| formula | symmetry | system | functional | remark | result | lab value |
|---|---|---|---|---|---|---|
| Cd5LiO3F5 | R3m, #160 | +0.5% biaxial strain parallel to (0001) | DFT-PBEsol | doubtful | hole mass (harmonic mean over directions) 1.751 m_e | - |
| NbInSr2O6 | P4/mmm, #123 | - | DFT-r2SCAN | doubtful | hole mass (harmonic mean over directions) 0.633 m_e | - |
| Mg3Sb2 | P-3m1 | - | DFT-r2SCAN | without LO-TO splitting | highest zone-center phonon 251 cm⁻¹ | - |
| Zn4Mn3Cr | P4/mmm, #123 | - | DFT-PBEsol | not the ground state | formation energy 0.17 eV per atom | - |
| ordered In0.25Ga0.75As | R3m, #160 | same cell size and shape as InGa3P4 | DFT-PBE | - | electron effective mass 0.04 electron masses | - |
| rhombohedral barium titanium oxide | - | +1.6% biaxial strain parallel to (10-10) | DFT-PBE | - | energy relative to the unstrained cell 2.419 meV/atom; mean in-plane stress, positive in tension 1.930 GPa | - |
| In4YN5 | I4/m, #87 | - | PET-OMAD-S+D3(BJ) (machine-learned potential) | - | formation energy -0.38 eV per atom | - |
| SnPbS2 | Fd-3m, #227 | - | MACE-MPA-0 (machine-learned potential) | - | volume 26.2 Å³ per atom | - |
| Mo2GeC | P3m1, #156 | - | DFT (LDA) | - | volume 14.4 Å³ per atom | - |
| In2Cd2O5 | P63/mmc, #194 | - | MACE-MPA-0 (machine-learned potential) | - | elastic constant C44 23.18 GPa; Poisson's ratio (Hill average) 0.398; longitudinal speed of sound in a polycrystal 4.842 km/s; transverse speed of sound in a polycrystal 1.998 km/s; elastic Debye temperature 270.9 K | - |
| magnesium diboride (MgB2) | P6/mmm, #191 | same cell size and shape as AlB2 | DFT-PBEsol | without LO-TO splitting | highest zone-center phonon 749 cm⁻¹ | - |
| strontium cerium oxide (SrCeO3) | P3m1, #156 | - | DFT-r2SCAN | - | elastic Debye temperature 318.4 K | - |
| PbK4P2 | R-3m, #166 | - | DFT-PBEsol | - | elastic constant C33 24.06 GPa; elastic constant C44 7.05 GPa; Poisson's ratio (Hill average) 0.276; longitudinal speed of sound in a polycrystal 3.013 km/s; transverse speed of sound in a polycrystal 1.676 km/s; elastic Debye temperature 166.8 K | - |
| NiPdFe | Imm2, #44 | ε_[010] = -2%, uniaxial | DFT (LDA) | - | density of states within about 0.2 eV of the Fermi level 0.727 states/eV per atom; mean Fermi velocity 3.675 10⁵ m/s; spin polarisation near the Fermi level -55.51 %; largest spin moment on one atom 2.869 μB | - |
| ZnSnS2 | P4mm, #99 | - | DFT-r2SCAN | doubtful | density of states within about 0.2 eV of the Fermi level 0.112 states/eV per atom | - |
| Cu3InO2 | R-3m, #166 | - | DFT-r2SCAN | - | lowest optical phonon at the zone centre (negative if imaginary) 61.96 cm⁻¹ | - |
| Li6NBr3 | Fm-3m | at 8 GPa | SevenNet-0 (machine-learned potential) | - | lowest optical phonon at the zone centre (negative if imaginary) -237.7 cm⁻¹ | - |
| sphalerite (zinc(II) sulfide) | - | -1.5% biaxial strain parallel to (001) | GLLB-SC | - | calculated smallest direct gap 3.756 eV | unstrained ZnS (sphalerite, F-43m): band gap 3.6 eV (at Γ) |
| Al5GaN3P3 | P3m1, #156 | - | DFT-PBEsol | without LO-TO splitting | highest zone-center phonon 716 cm⁻¹ | - |
| MnCuO2 | P-1, #2 | ε_[001] = +3%, uniaxial | DFT-PBEsol | - | largest spin moment on one atom 3.472 μB | unstrained MnCuO2 (triclinic low-temperature crednerite (C-1 setting), P-1): ordered moment 3.03 μB (for Mn, 4 K, neutron powder diffraction) |
| CuTa | P-6m2, #187 | - | DFT-PBE | - | density 13.06 g/cm³; mean distance to the nearest neighbour 2.791 Å; lattice constant a 2.791 Å; lattice constant c 4.606 Å; mean distance from the Ta site to its 12 nearest neighbours 2.801 Å | - |
| AlAg5La2 | R-3m, #166 | - | PET-OMat-S (machine-learned potential) | - | formation energy -0.23 eV per atom | - |
| Ga12InCo4Eu7 | P4/m, #83 | - | PBE+U | - | largest spin moment on one atom 6.760 μB | - |
| Zr2HfS6 | P-3m1, #164 | -2.4% biaxial strain parallel to (10-10) | PET-MAD-S 1.6 (machine-learned potential) | - | energy relative to the unstrained cell 10.58 meV/atom; mean in-plane stress, positive in tension -3.802 GPa | - |
| ordered BaZr0.5Ti0.5O3 | Fm-3m, #225 | - | DFT-PBE | without LO-TO splitting | highest zone-center phonon 740 cm⁻¹ | - |
| ordered AlP0.5As0.5 | R3m, #160 | +1.5% biaxial strain parallel to (0001) | DFT-PBE | - | strain normal to the (0001) plane -0.726 % | - |
| carborundum (SiC) | P-6m2, #187 | - | DFT-PBEsol | doubtful: it includes the strain energy of another functional's geometry | formation energy 0.97 eV per atom | SiC (3C, F-43m): formation enthalpy -62.7 kJ/mol (298 K) |
| Cd2CaAs2 | P-3m1, #164 | +1.5% biaxial strain parallel to (0001) | GW (G₀W₀@PBE) | - | calculated smallest direct gap 0.539 eV | - |
| NiCoHfSi2 | I-4m2, #119 | +1.5% biaxial strain parallel to (100) | DFT-PBEsol | - | lattice constant c 9.774 Å; density 8.805 g/cm³; mean distance to the nearest neighbour 2.363 Å; shortest distance from Co to its first shell of neighbours 2.241 Å; longest distance from Co to its first shell of neighbours 2.253 Å; strain normal to the (100) plane -1.499 % | - |
| Mg6SeTe5 | Cmmm, #65 | - | DFT-PBEsol | - | calculated band gap 0.52 eV | - |
| ordered Ga0.75Al0.25N | P3m1, #156 | (0001) biaxial strain, ε∥ = +3%, ε⊥ = 0 | DFT-r2SCAN | - | energy relative to the unstrained cell 29.61 meV/atom; mean in-plane stress, positive in tension 13.29 GPa | - |
| KThCuS3 | Cmcm | - | optB86b-vdW | - | calculated smallest direct gap 2.040 eV | optical gap 2.95 eV (at an unstated temperature, by optical spectroscopy) |